[DFT (r2SCAN)] KPO3 (Pnma): density = 2.43 g/cm³, energy relative to competing phases = 13 meV atom⁻¹, cohesive energy (E_coh) = 4.99 eV atom⁻¹ [experiment: KPO3 (phase not stated): density = 2.392 g/cm³]
[DFT (r2SCAN)] PaCsF6 (Cmme): calculated band gap Eg = 4.56 eV
[r2SCAN+rVV10] I3Br (Pmm2), NM calculation: calculated band gap Eg = 0.72 eV
[DFT (r2SCAN)] Cs2AgCuO2 (Fmmm): magnetic moment per atom = 0.00 Bohr magnetons per atom
[DFT (r2SCAN)] SrO (Pm): formation energy per atom = -2.82 eV atom⁻¹ [experiment: SrO (Fm-3m): formation enthalpy = -592 kJ/mol (298 K, Kubaschewski thermochemical tables)]
[r2SCAN+rVV10] RuFeCa2B2 (P-4m2): largest atom-resolved magnetic moment = 1.98 μ_B, spontaneous magnetization = 0.21 T, magnitude of the spin polarization at the Fermi level = 51 %, energy by which FM order is favored over the best competing order = 10 meV per magnetic atom
[hybrid DFT (HSE06)] AuRbS (Cmcm): calculated band gap Eg = 2.91 eV
[DFT (PBE)] orthorhombic perovskite CaKF3: volume = 17.3 Å³/atom
[r2SCAN+U+rVV10] CrOBr (Pmmn): current spin polarization along the optimal direction = 0.0 %, maximum altermagnetic spin splitting = 0.00 eV, avg. altermagnetic splitting ΔE_avg = 0.000 eV
[r2SCAN+U] PdFe2Li3F12 (P2_1/c): density = 3.88 g/cm³, energy relative to competing phases = 11 meV atom⁻¹
[DFT (r2SCAN)] SnRh2Y6 (Immm), NM calculation: formation energy per atom = -0.68 eV atom⁻¹
[DFT (r2SCAN)] Fe2BaSeS3 (Cm): calculated Eg (direct) = 1.44 eV